First-principles data

With HSE06@PBE, we obtain for rhombohedral Sr2BN2Br [R-3m] a calculated smallest direct gap of 4.063 eV.

Calculations on orthorhombic TaNbCN [Pmm2] with DFT-PBEsol yield a volume of 11 Å³/atom.

With RPBE, we obtain for Sr2ZrHfO6 [Amm2] (at 2 GPa) a volume of 15 Å³/atom.

Calculations on monoclinic Pb2ZrTiO6 [Cm] with MACE-MPA-0+D3(BJ) (machine-learned potential) yield a bulk modulus of 111 GPa. Experimentally, PbZr0.5Ti0.5O3 (alloy) has a bulk modulus of 76 GPa (ceramic, sample possibly porous).

With r2SCAN+D3(BJ), we obtain for tetragonal MgSn5O6 [P4mm] (-0.8% biaxial strain in the (001) plane) a hole mass (harmonic mean over directions) of 1.175 m_e, an energy relative to the unstrained cell of 1.526 meV/atom and a mean in-plane stress, positive in tension of -1.597 GPa.

Calculations on RhPtTi2 [P4/mmm] with SevenNet-l3i5 (machine-learned potential) yield a volume of 16 Å³/atom.

With r2SCAN+rVV10, we obtain for tetragonal ZrPbS [P4/nmm] (-4.5% biaxial strain in the (001) plane) a density of states at the Fermi level of 0.367 states/eV per atom.

Calculations on wurtzite CdSe [P6_3mc] with PBE+D3(BJ) yield a shear modulus (Hill average) of 13.44 GPa, a Young's modulus (Hill average) of 37.02 GPa, an elastic constant C11 of 68.92 GPa, an elastic constant C12 of 43.89 GPa and an elastic constant C13 of 36.83 GPa. As measured, CdSe (P63mc) has a shear modulus of 15.3 GPa, a Young's modulus of 42 GPa, a C11 of 70.46 GPa (hexagonal, single crystal, 298 K), a C12 of 45.16 GPa (hexagonal, single crystal, 298 K) and a C13 of 38.9 GPa.